When hexagonal S2Se2VZr in #187 (on the lattice of MoVS2Se2) is calculated with HSE06+D3(BJ), the theoretical band gap Eg is 0.00 eV. Experimentally, WO3 (P21/c) has a volume of 13.24 Å³/atom (diffraction). We ran DFT-PBEsol on monoclinic WO3 in P21/c and found that its mean atomic volume is 13.7 Å³ per atom. When orthorhombic AuCCrSc2 in #65 (spins up-up-down) is calculated with DFT (LDA), the density of states N(E) averaged over approximately EF ± 0.4 eV is 0.798 states/eV per atom, the DOS spin polarization near EF is -5.55 % and the maximum local spin moment is 1.165 Bohr magnetons. As measured, Mo5Si3 (I4/mcm) has a = 9.59, c = 4.87 Å (D8m) and a density of 8.24 g/cm³ (tetragonal). We ran DFT-r2SCAN on tetragonal pentamolybdenum trisilicide in #140 and found that its lattice parameter along the a axis is 9.650 Å, its unit-cell parameter c is 4.896 Å, its crystal density is 8.217 g/cc, its average nearest-neighbour interatomic distance is 2.508 Å, its shortest Mo–neighbor distance in the first coordination shell is 2.448 Å and its distance from Mo to its farthest first-shell neighbor is 3.231 Å. When Cu8Ga in I4/mmm is calculated with MACE-MPA-0 (machine-learned potential), the bulk modulus K is 125 GPa. When KScIn2Br6 in R3 (at 3 GPa) is calculated with PET-OMat-S (machine-learned potential), the mean atomic volume is 31.1 Å³ per atom. We ran OFR2 on MgSn2Bi2 in R-3m and found that its mean atomic volume is 29.1 Å³ per atom. We ran DFT (LDA) on trigonal Ru2S6Sr in #162 and found that its mean atomic volume is 18.3 Å³ per atom.